PBE+D3(BJ) run on MoSTe (#160), at 4 GPa (remark: without LO-TO splitting) finished: highest phonon wavenumber at q = 0 (without LO–TO splitting) = 426 cm^-1
DFT-r2SCAN run on K3As5O9 (#157) (remark: without LO-TO splitting) finished: highest phonon wavenumber at q = 0 (without LO–TO splitting) = 857 cm^-1
DFT-PBE run on InAlN2 (Pmc21), +1.6% biaxial strain in the (001) plane (remark: without LO-TO splitting) finished: highest phonon wavenumber at q = 0 (without LO–TO splitting) = 680 cm^-1
r2SCAN+D3(BJ)-ATM run on AlNbO4 (#60), +2.4% biaxial strain in the (001) plane (remark: without LO-TO splitting) finished: highest phonon wavenumber at q = 0 (without LO–TO splitting) = 833 cm^-1
DFT-PBEsol run on NbMnCoAl (F-43m) (remark: without LO-TO splitting) finished: highest phonon wavenumber at q = 0 (without LO–TO splitting) = 337 cm^-1
MACE-MPA-0 (machine-learned potential) run on heazlewoodite (Ni3S2), +3% biaxial strain in the (0001) plane (remark: without LO-TO splitting) finished: highest phonon wavenumber at q = 0 (without LO–TO splitting) = 262 cm^-1; vs experiment: unstrained Ni3S2 (R32): highest zone-centre phonon = 351 cm⁻¹ (Raman)
DFT-PBE run on NiZnInP (#156) (remark: without LO-TO splitting) finished: highest phonon wavenumber at q = 0 (without LO–TO splitting) = 318 cm^-1
MACE-MPA-0 (machine-learned potential) run on LiZn7 (#187) (remark: without LO-TO splitting) finished: highest phonon wavenumber at q = 0 (without LO–TO splitting) = 328 cm^-1
rigid-ion Morse (force field) run on CaMgTi2O6 (Imm2) (remark: without LO-TO splitting) finished: highest phonon wavenumber at q = 0 (without LO–TO splitting) = 870 cm^-1
DFT-PBE run on TiMoRu2 (#123) (remark: without LO-TO splitting) finished: highest phonon wavenumber at q = 0 (without LO–TO splitting) = 275 cm^-1
DFT-PBE run on half-Heusler LuPtBi (#216) (remark: without LO-TO splitting) finished: highest phonon wavenumber at q = 0 (without LO–TO splitting) = 120 cm^-1
DFT-PBEsol run on HfTiN2 (P4/mmm), +1.5% biaxial strain in the (001) plane (remark: without LO-TO splitting) finished: highest phonon wavenumber at q = 0 (without LO–TO splitting) = 589 cm^-1
GFN1-xTB (tight binding) run on wurtzite BAs (#186) (remark: without LO-TO splitting) finished: highest phonon wavenumber at q = 0 (without LO–TO splitting) = 710 cm^-1; vs experiment: BAs (zinc blende, F-43m): highest zone-centre phonon = 698 cm⁻¹ (single crystal, 294 K, Raman spectroscopy)
DFT-PBEsol run on ZnO, -1.6% biaxial strain in the (0001) plane (remark: without LO-TO splitting) finished: highest phonon wavenumber at q = 0 (without LO–TO splitting) = 548 cm^-1; vs experiment: ZnO (P63mc): highest zone-centre phonon = 552 cm⁻¹ (the silent B1 mode, at 10 K, by inelastic neutron scattering, on a single crystal)
DFT-PBE run on ZrCoBi (F-43m), -1.5% uniaxial strain along [001], other dimensions held (remark: without LO-TO splitting) finished: highest phonon wavenumber at q = 0 (without LO–TO splitting) = 215 cm^-1
PET-MAD-S 1.6 (machine-learned potential) run on PbZr3C2Ge2 (#35) (remark: without LO-TO splitting) finished: highest phonon wavenumber at q = 0 (without LO–TO splitting) = 763 cm^-1
PET-OMat-S (machine-learned potential) run on KMoO4 (#88) (remark: without LO-TO splitting) finished: highest phonon wavenumber at q = 0 (without LO–TO splitting) = 799 cm^-1
DFT-PBEsol run on wurtzite ZnSe (remark: without LO-TO splitting) finished: highest phonon wavenumber at q = 0 (without LO–TO splitting) = 212 cm^-1; vs experiment: ZnSe (zinc blende, F-43m): highest zone-centre phonon = 205 cm⁻¹ (powder, 300 K, Raman scattering)
DFT-PBE run on rhombohedral KNbO3 (R3m), +0.8% biaxial strain in the (0001) plane (remark: without LO-TO splitting) finished: highest phonon wavenumber at q = 0 (without LO–TO splitting) = 585 cm^-1; vs experiment: unstrained KNbO3 (R3m): highest zone-centre phonon = 600 cm⁻¹ (A1(TO) frequency)
DFT-PBEsol run on PbZnO2 (#129), +2% biaxial strain in the (001) plane (remark: without LO-TO splitting) finished: highest phonon wavenumber at q = 0 (without LO–TO splitting) = 495 cm^-1
SevenNet-l3i5 (machine-learned potential) run on TiNbMo2 (#10) (remark: without LO-TO splitting) finished: highest phonon wavenumber at q = 0 (without LO–TO splitting) = 250 cm^-1
DFT-PBE run on LaLuO3 (P3m1), +4.5% shear strain between [0001] and [1-100] (remark: without LO-TO splitting) finished: highest phonon wavenumber at q = 0 (without LO–TO splitting) = 515 cm^-1
MACE-MPA-0 (machine-learned potential) run on Pd5AlI2, 2D sheet (remark: without LO-TO splitting) finished: highest phonon wavenumber at q = 0 (without LO–TO splitting) = 244 cm^-1
DFT (LDA) run on Ca2InSb (Amm2) (remark: without LO-TO splitting) finished: highest phonon wavenumber at q = 0 (without LO–TO splitting) = 181 cm^-1